DFT results

We ran PBE on Co2NiSi2V (Pmn2_1) and found that its unit cell dimension a is 3.638 Å, its lattice parameter b is 5.671 Å, its c-axis lattice parameter is 6.839 Å, its ρ is 6.678 g/cm³, its ⟨dNN⟩ is 2.324 Å and its min. V–1NN distance is 2.516 Å. We ran PBEsol on shandite-type Ni3Sn2S2 (R-3m) (+2% biaxial strain in the (11-20) plane) and found that its unit cell dimension a is 5.479 Å, its c-axis lattice parameter is 13.30 Å, its ρ is 7.020 g/cm³, its ⟨dNN⟩ is 2.317 Å, its min. S–1NN distance is 2.169 Å and its longest S bond length in the first coordination shell is 2.177 Å. Experiment gives unstrained Ni3Sn2S2 (R-3m) a = 5.471, c = 13.209 Å (powder neutron diffraction at room temperature). Experiment gives unstrained Ni3Sn2S2 (rhombohedral, R-3m) a density of 6.97 g/cm³ (calculated from X-ray cell). We ran PBE on TaVO5 (C2/m) and found that its unit cell dimension a is 7.662 Å, its lattice parameter b is 7.402 Å, its c-axis lattice parameter is 6.691 Å, its ρ is 5.604 g/cm³, its ⟨dNN⟩ is 1.808 Å and its conventional unit cell angle β is 103.1 deg. When In2CrO6 (P-31m) (-3% uniaxial strain along [0001]) is calculated with PBEsol, the unit cell dimension a is 5.253 Å, the c-axis lattice parameter is 4.150 Å, the ρ is 6.323 g/cm³, the ⟨dNN⟩ is 1.907 Å, the min. O–1NN distance is 1.835 Å and the longest O bond length in the first coordination shell is 1.835 Å. When C4Hf2NbTa (P2/m) is calculated with PBE, the unit cell dimension a is 5.575 Å, the lattice parameter b is 3.218 Å, the c-axis lattice parameter is 5.593 Å, the ρ is 11.91 g/cm³ and the ⟨dNN⟩ is 2.264 Å. We ran PBEsol on AlGaO4Zn (Imma) (+1% biaxial strain parallel to (001)) and found that its unit cell dimension a is 5.833 Å, its lattice parameter b is 5.907 Å, its c-axis lattice parameter is 8.151 Å, its ρ is 5.348 g/cm³, its ⟨dNN⟩ is 1.940 Å and its min. Ga–1NN distance is 1.992 Å. We ran PBEsol on B1 lutetium monoselenide and found that its unit cell dimension a is 5.550 Å, its ρ is 9.865 g/cm³, its ⟨dNN⟩ is 2.775 Å and its minimum pair distance r_min around Lu sites is 2.775 Å. In experiments on it, a = 5.576 Å (diffraction). We ran PBEsol on Ag3In4Sn (Pm) (+1% uniaxial strain along [001]) and found that its unit cell dimension a is 5.426 Å, its lattice parameter b is 4.504 Å, its c-axis lattice parameter is 7.311 Å, its ρ is 8.389 g/cm³, its ⟨dNN⟩ is 2.856 Å and its min. In–1NN distance is 2.782 Å. When Mg4S2SeTe (P3m1) is calculated with PBE, the unit cell dimension a is 4.215 Å, the c-axis lattice parameter is 13.82 Å, the ρ is 2.873 g/cm³, the ⟨dNN⟩ is 2.529 Å, the min. Te–1NN distance is 2.717 Å and the longest Te bond length in the first coordination shell is 2.807 Å. When Hf3Si8Ti5 (Pmm2) (20 GPa) is calculated with r²SCAN, the unit cell dimension a is 3.633 Å, the lattice parameter b is 7.520 Å, the c-axis lattice parameter is 8.052 Å, the ρ is 7.544 g/cm³, the ⟨dNN⟩ is 2.603 Å and the min. Hf–1NN distance is 2.624 Å. We ran PBE on BC2P (P222_1) (-3.6% [100] uniaxial strain) and found that its unit cell dimension a is 3.910 Å, its lattice parameter b is 4.105 Å, its c-axis lattice parameter is 4.066 Å, its ρ is 3.348 g/cm³, its ⟨dNN⟩ is 1.698 Å and its min. C–1NN distance is 1.647 Å. We ran PBEsol on RuO2 (P42/mnm) (+2.4% biaxial strain in the (001) plane) and found that its unit cell dimension a is 4.576 Å, its c-axis lattice parameter is 3.034 Å, its ρ is 6.956 g/cm³, its ⟨dNN⟩ is 1.964 Å, its min. Ru–1NN distance is 1.964 Å and its longest Ru bond length in the first coordination shell is 1.980 Å. As measured, unstrained RuO2 (P42/mnm) has a = 4.491, c = 3.107 Å (295 K, powder X-ray diffraction). As measured, unstrained RuO2 (tetragonal, P42/mnm) has a density of 6970 kg/m³, or 6.97 g/cm³ (298 K). When tin dioxide (SnO2) (P3_121) is calculated with PBE, the unit cell dimension a is 5.480 Å, the c-axis lattice parameter is 6.383 Å, the ρ is 4.523 g/cm³, the ⟨dNN⟩ is 1.968 Å, the min. O–1NN distance is 1.968 Å and the longest O bond length in the first coordination shell is 1.976 Å. When SnO2 (P42/mnm) is measured, the density is 7 g/cm³ (288 to 298 K). When LiNa5S6 (Amm2) (-2.25% biaxial strain parallel to (001)) is calculated with PBE, the unit cell dimension a is 5.197 Å, the lattice parameter b is 12.84 Å, the c-axis lattice parameter is 7.686 Å, the ρ is 2.036 g/cm³, the ⟨dNN⟩ is 2.492 Å and the min. Li–1NN distance is 2.773 Å. We ran PBE on WGeSi (Cmmm) and found that its unit cell dimension a is 4.654 Å, its lattice parameter b is 8.075 Å, its c-axis lattice parameter is 4.649 Å, its ρ is 10.82 g/cm³, its ⟨dNN⟩ is 2.651 Å and its min. Si–1NN distance is 2.604 Å. We ran PBE on B4CoFe3 (Pm) and found that its unit cell dimension a is 3.971 Å, its lattice parameter b is 2.970 Å, its c-axis lattice parameter is 5.369 Å, its ρ is 7.073 g/cm³, its ⟨dNN⟩ is 1.961 Å and its conventional unit cell angle β is 90.39 deg. When Al2As5In5P2 (R3m) is calculated with PBEsol, the unit cell dimension a is 4.180 Å, the c-axis lattice parameter is 71.75 Å, the ρ is 4.885 g/cm³, the ⟨dNN⟩ is 2.534 Å, the min. As–1NN distance is 2.450 Å and the longest As bond length in the first coordination shell is 2.644 Å. When Ge4ScV (F222) (-1% biaxial strain parallel to (010)) is calculated with PBE, the unit cell dimension a is 5.046 Å, the lattice parameter b is 8.759 Å, the c-axis lattice parameter is 8.840 Å, the ρ is 6.569 g/cm³, the ⟨dNN⟩ is 2.646 Å and the min. V–1NN distance is 2.649 Å. When stannite Cu2CdSnSe4 (I-42m) (-0.5% biaxial strain in the (001) plane) is calculated with PBEsol, the unit cell dimension a is 5.773 Å, the c-axis lattice parameter is 11.47 Å, the ρ is 5.855 g/cm³, the ⟨dNN⟩ is 2.444 Å, the min. Sn–1NN distance is 2.587 Å and the longest Sn bond length in the first coordination shell is 2.587 Å. In experiments on unstrained Cu2CdSnSe4 (I-42m), a = 5.825, c = 11.389 Å (295 K, powder XRD). In experiments on unstrained Cu2CdSnSe4 (tetragonal, I-42m), the density is 5.76 g/cm³ (experimental). When willemite-II silicon nitride (I-43d) is calculated with PBEsol, the unit cell dimension a is 6.457 Å, the ρ is 3.462 g/cm³, the ⟨dNN⟩ is 1.748 Å and the minimum pair distance r_min around Si sites is 1.748 Å. In the lab, Si3N4 (β, P63/m) shows a density of 3170 kg/m³. When Ge3Si4Sn (Cm) is calculated with PBE, the unit cell dimension a is 13.42 Å, the lattice parameter b is 4.036 Å, the c-axis lattice parameter is 7.015 Å, the ρ is 3.986 g/cm³, the ⟨dNN⟩ is 2.433 Å and the conventional unit cell angle β is 100.0 deg. We ran PBEsol on HfRe2 (P63/mmc) (-0.75% biaxial strain in the (0001) plane) and found that its unit cell dimension a is 5.185 Å, its c-axis lattice parameter is 8.624 Å, its ρ is 18.23 g/cm³, its ⟨dNN⟩ is 2.714 Å, its min. Re–1NN distance is 2.519 Å and its longest Re bond length in the first coordination shell is 2.666 Å. In experiments on unstrained HfRe2 (C14, P63/mmc), a = 5.239, c = 8.584 Å. We ran PBEsol on Mn2Ti (P6_3/mmc) (+2% biaxial strain parallel to (0001)) and found that its unit cell dimension a is 4.766 Å, its c-axis lattice parameter is 7.574 Å, its ρ is 7.034 g/cm³, its ⟨dNN⟩ is 2.449 Å, its min. Ti–1NN distance is 2.711 Å and its longest Ti bond length in the first coordination shell is 2.907 Å. Experimentally, unstrained Mn2Ti (MgZn2 type (C14), P63/mmc) has a = 4.826, c = 7.924 Å. We ran PBE on Si2GeSn (Pm) (+4.5% biaxial strain in the (010) plane) and found that its unit cell dimension a is 7.453 Å, its lattice parameter b is 4.037 Å, its c-axis lattice parameter is 7.489 Å, its ρ is 3.864 g/cm³, its ⟨dNN⟩ is 2.508 Å and its min. Si–1NN distance is 2.442 Å.